Computed values

| Formula | Symmetry | Method | Result | measured |
|---|---|---|---|---|
| epsilon-FeSi | P213 | PBE | Poisson's ratio (Hill average) 0.238; longitudinal speed of sound in a polycrystal 7.996 km/s; transverse speed of sound in a polycrystal 4.686 km/s; elastic Debye temperature 695.5 K | Debye temperature = 690 K (from elastic constants, ultrasonic elastic constants) |
| elemental silicon | - | WC | Poisson's ratio (Hill average) 0.231; Vickers hardness (empirical estimate) 8.937 GPa; longitudinal speed of sound in a polycrystal 8.606 km/s; transverse speed of sound in a polycrystal 5.092 km/s; elastic Debye temperature 614.3 K | Poisson's ratio = 0.28 (cubic), microindentation hardness = 1150 kgf/mm², longitudinal speed of sound = 8.47 km/s, transverse speed of sound = 5.344 km/s (cubic, 0 K), Debye temperature = 647 K |
| germanium | - | PBEsol | Poisson's ratio (Hill average) 0.212; Vickers hardness (empirical estimate) 7.249 GPa; longitudinal speed of sound in a polycrystal 4.988 km/s; transverse speed of sound in a polycrystal 3.015 km/s; elastic Debye temperature 349.7 K | Poisson's ratio = 0.278 (close to -s12/s11, cube-axis value), microindentation hardness = 7.644 GPa, longitudinal speed of sound = 5.5 km/s (single crystal), transverse speed of sound = 3.1 km/s (293 K), Debye temperature = 374 K (compiled low-temperature limit) |
| Ba4Se3S | Pm-3m | LAK | Poisson's ratio (Hill average) 0.254; longitudinal speed of sound in a polycrystal 3.967 km/s; transverse speed of sound in a polycrystal 2.277 km/s; elastic Debye temperature 226.2 K | - |
| rock-salt gallium mononitride | - | r²SCAN | Poisson's ratio (Hill average) 0.225; longitudinal speed of sound in a polycrystal 7.848 km/s; transverse speed of sound in a polycrystal 4.675 km/s; elastic Debye temperature 729.7 K | GaN (P63mc): Poisson's ratio = 0.183 (298 K), longitudinal speed of sound = 7.8 km/s (from the single-crystal elastic constants), transverse speed of sound = 4.444 km/s (single crystal, average of measured single-crystal elastic constants), Debye temperature = 600 K (298 K) |
| ZnAl2Se4 | Fd-3m | PBE | Poisson's ratio (Hill average) 0.281; longitudinal speed of sound in a polycrystal 4.886 km/s; transverse speed of sound in a polycrystal 2.695 km/s; elastic Debye temperature 319.9 K | - |
| zinc-blende SiGe | - | LDA | Poisson's ratio (Hill average) 0.207; Vickers hardness (empirical estimate) 9.435 GPa; longitudinal speed of sound in a polycrystal 6.453 km/s; transverse speed of sound in a polycrystal 3.922 km/s; elastic Debye temperature 470.7 K | - |
| cubic perovskite AgMgF₃ | - | WC | Poisson's ratio (Hill average) 0.303; longitudinal speed of sound in a polycrystal 5.191 km/s; transverse speed of sound in a polycrystal 2.759 km/s; elastic Debye temperature 400.7 K | - |
| zinc-blende cadmium monosulfide | - | r²SCAN | Poisson's ratio (Hill average) 0.373; longitudinal speed of sound in a polycrystal 4.214 km/s; transverse speed of sound in a polycrystal 1.897 km/s; elastic Debye temperature 217.0 K | CdS (P63mc): Poisson's ratio = 0.38, longitudinal speed of sound = 4.5 km/s (300 K), transverse speed of sound = 1.79 km/s; CdS (wurtzite, P63mc): Debye temperature = 219 K (0 K) |
| HfIr₂ | Fd3̄m | LDA | Poisson's ratio (Hill average) 0.288; longitudinal speed of sound in a polycrystal 5.140 km/s; transverse speed of sound in a polycrystal 2.804 km/s; elastic Debye temperature 369.5 K | - |
| PaN | Fm-3m | PBEsol | Poisson's ratio (Hill average) 0.325; longitudinal speed of sound in a polycrystal 5.168 km/s; transverse speed of sound in a polycrystal 2.631 km/s; elastic Debye temperature 357.9 K | - |
| ZrPtSi | F4̄3m | PBEsol | Poisson's ratio (Hill average) 0.326; longitudinal speed of sound in a polycrystal 5.356 km/s; transverse speed of sound in a polycrystal 2.724 km/s; elastic Debye temperature 342.2 K | - |
| B1 hafnium(IV) carbide | - | PBEsol | Poisson's ratio (Hill average) 0.197; longitudinal speed of sound in a polycrystal 6.298 km/s; transverse speed of sound in a polycrystal 3.868 km/s; elastic Debye temperature 552.0 K | Poisson's ratio = 0.18 (298 K), Debye temperature = 461 K (NaCl type, 298 K, diffraction, X-ray Debye-Waller factors) |
| AlSbO₃ | Pm3̄m | PBE | Poisson's ratio (Hill average) 0.250; longitudinal speed of sound in a polycrystal 7.434 km/s; transverse speed of sound in a polycrystal 4.292 km/s; elastic Debye temperature 646.1 K | - |
| BaIrO3 | Pm-3m | PBEsol | Poisson's ratio (Hill average) 0.334; longitudinal speed of sound in a polycrystal 5.330 km/s; transverse speed of sound in a polycrystal 2.661 km/s; elastic Debye temperature 378.8 K | BaIrO3 (3C): Debye temperature = 335 K (calorimetric, low-temperature specific heat) |
| dicopper sulfide | Pn3̄m | PBE+U | Poisson's ratio (Hill average) 0.470; longitudinal speed of sound in a polycrystal 3.708 km/s; transverse speed of sound in a polycrystal 0.878 km/s; elastic Debye temperature 109.2 K | Cu2S (phase not stated): Debye temperature = 145 K |